Computed values

[PBEsol] CdTiH3F3 (space group Pmmm), +2.4% uniaxial strain along [010]: lattice constant a = 3.635 Å, lattice constant b = 3.911 Å, lattice constant c = 8.626 Å, density = 2.983 g/cm³, mean distance to the nearest neighbour = 1.853 Å, shortest distance from Cd to its first shell of neighbours = 1.817 Å
[PBE+D3(BJ)] trigonal ordered In0.5Ga0.5S0.25Se0.75 (space group P3m1, no. 156), (0001) in-plane biaxial strain of +1.2%: lattice constant a = 3.897 Å, lattice constant c = 16.14 Å, density = 4.991 g/cm³, mean distance to the nearest neighbour = 2.546 Å, shortest distance from S to its first shell of neighbours = 2.437 Å, longest distance from S to its first shell of neighbours = 2.437 Å
[PBEsol] MoCo3GeSi3 (space group R3), at 4 GPa: lattice constant a = 6.353 Å, lattice constant c = 8.091 Å, density = 7.568 g/cm³, mean distance to the nearest neighbour = 2.314 Å, shortest distance from Mo to its first shell of neighbours = 2.418 Å, longest distance from Mo to its first shell of neighbours = 2.825 Å
[PBEsol] cubic Ag3Sb (space group Pm-3m, no. 221), at 20 GPa: lattice constant a = 4.018 Å, density = 11.40 g/cm³, mean distance to the nearest neighbour = 2.841 Å, shortest distance from Sb to its first shell of neighbours = 2.841 Å, longest distance from Sb to its first shell of neighbours = 2.841 Å, change in volume = -12.70 %; vs measured: Ag3Sb (dyscrasite, Pmm2) at ambient pressure: density = 9.74 g/cm³
[PBE+D3(BJ)] orthorhombic TaIrS4 (space group Pmn21, no. 31): lattice constant a = 3.461 Å, lattice constant b = 11.23 Å, lattice constant c = 11.48 Å, density = 7.460 g/cm³, mean distance to the nearest neighbour = 2.391 Å, shortest distance from S to its first shell of neighbours = 2.345 Å
[r2SCAN] antifluorite rubidium selenide (space group Fm-3m, no. 225), at 2 GPa: lattice constant a = 7.780 Å, density = 3.525 g/cm³, mean distance to the nearest neighbour = 3.369 Å, shortest distance from Se to its first shell of neighbours = 3.369 Å, longest distance from Se to its first shell of neighbours = 3.369 Å, change in volume = -9.816 %; vs measured: Rb2Se (Fm-3m) at ambient pressure: a = 8.019 Å (diffraction), density = 3.22 g/cm³
[PBE] monoclinic PdNi7Si8 (space group Pm, no. 6), (010) in-plane biaxial strain of -0.5%: lattice constant a = 5.669 Å, lattice constant b = 3.380 Å, lattice constant c = 10.48 Å, density = 6.132 g/cm³, mean distance to the nearest neighbour = 2.303 Å, shortest distance from Si to its first shell of neighbours = 2.251 Å
[PBEsol] CuPt-ordered InSb0.5As0.5, (0001) in-plane biaxial strain of +1.2%: lattice constant a = 4.514 Å, lattice constant c = 21.72 Å, density = 5.542 g/cm³, mean distance to the nearest neighbour = 2.697 Å, shortest distance from Sb to its first shell of neighbours = 2.791 Å, longest distance from Sb to its first shell of neighbours = 2.826 Å
[r2SCAN] monoclinic Mg4ZnCdO6 (space group Pm, no. 6), (001) in-plane biaxial strain of -1%: lattice constant a = 5.235 Å, lattice constant b = 3.011 Å, lattice constant c = 7.528 Å, density = 5.191 g/cm³, mean distance to the nearest neighbour = 2.102 Å, shortest distance from Mg to its first shell of neighbours = 2.058 Å
[PBE] monoclinic ordered Sn0.25Ge0.25Si0.5O2 (space group P2/m, no. 10), uniaxial strain ∥ [010]: +3%: lattice constant a = 4.395 Å, lattice constant b = 2.976 Å, lattice constant c = 8.838 Å, density = 5.395 g/cm³, mean distance to the nearest neighbour = 1.842 Å, shortest distance from Sn to its first shell of neighbours = 2.030 Å
[PBE] orthorhombic ZrTaSiGe (space group Pmmm, no. 47): lattice constant a = 3.780 Å, lattice constant b = 4.878 Å, lattice constant c = 7.622 Å, density = 8.812 g/cm³, mean distance to the nearest neighbour = 2.673 Å, shortest distance from Si to its first shell of neighbours = 2.658 Å
[PBEsol] CeO (space group R3m) (remark: not the ground state): lattice constant a = 3.815 Å, lattice constant c = 18.72 Å, density = 6.590 g/cm³, mean distance to the nearest neighbour = 2.304 Å, shortest distance from Ce to its first shell of neighbours = 2.251 Å, longest distance from Ce to its first shell of neighbours = 2.535 Å; vs measured: CeO (Fm-3m): density = 7.9 g/cm³